DFT (PBE) gives a Ta dopant on a Zr site in ZrTe₂ in P-3m1 (11.1% Ta-doped, under +1.5% (0001) epitaxial strain) an average DOS within approximately ±0.4 eV of the Fermi level of 0.361 states/eV per atom.
DFT (PBE) gives the (010) surface of BeZn₂S₂Se in Imm2 (11.1 Å thick) a CBM depth below vacuum of 3.16 eV.
HSE06 hybrid DFT predicts that Bi₂S₂BrCl in Pmn2₁ has a theoretical bandgap of 2.60 eV.
DFT (PBE) gives the (110) surface of GeCSi₄ in P-1 (13.8 Å thick) (remark: doubtful: the gap is so narrow that the bands may be crossed or inverted) a theoretical minimum direct energy gap of 0.113 eV.
DFT (PBEsol) predicts that a neutral P-on-N antisite in Ga2NP in R3m (28-atom cell) has an average outward displacement of the defect's nearest neighbors of 0.280 Å and a maximum host-atom displacement Δr_max of 0.315 Å.
When CaPd2Ge2 (I4/mmm) is measured, a = 4.322, c = 9.967 Å (ThCr2Si2-type tetragonal, 300 K, powder XRD). r2SCAN meta-GGA gives CaPd2Ge2 in I4/mmm a cell parameter a of 4.297 Å and a c-axis lattice parameter of 10.17 Å.
PBE+D4 gives the (11-20) surface of Al2GaNP2 in P3m1 (7.3 Å film) a CBM depth below vacuum of 4.18 eV.
optB88-vdW gives a Se dopant on a P site in TiPI in P3m1 (site fraction 1/9) a theoretical largest gap near E_F of 0.624 eV and a theoretical E_LUMO − E_HOMO of 0.000 eV.
DFT (PBE) predicts that a neutral N-site vacancy (next to 4 Nb and 2 Ti) in Ti₂NbN₃ in I4/mmm (simulation box of 30 atoms) has an average DOS within approximately ±0.4 eV of the Fermi level of 0.457 states/eV per atom.
DFT (PBE) gives Pb₃SnTe₃S in P4/mmm an E_f of -0.35 eV atom⁻¹.
r2SCAN+SOC gives a neutral Ta-site vacancy (site 2 of 3) in HfTaCN in P1 (24-atom host supercell, chemical potentials taken from the elemental phases) (remark: doubtful: it includes the strain energy of another functional's geometry) an E_form of 4.76 eV.
In experiments on the (110) surface of NiAl (Pm-3m), the work function is 4.81 eV (CsCl structure (B2), (110) face, photoemission low-energy cutoff). DFT (PBE) gives the (110) surface of beta-NiAl (8.2 Å thick) a vacuum work function of 4.77 eV.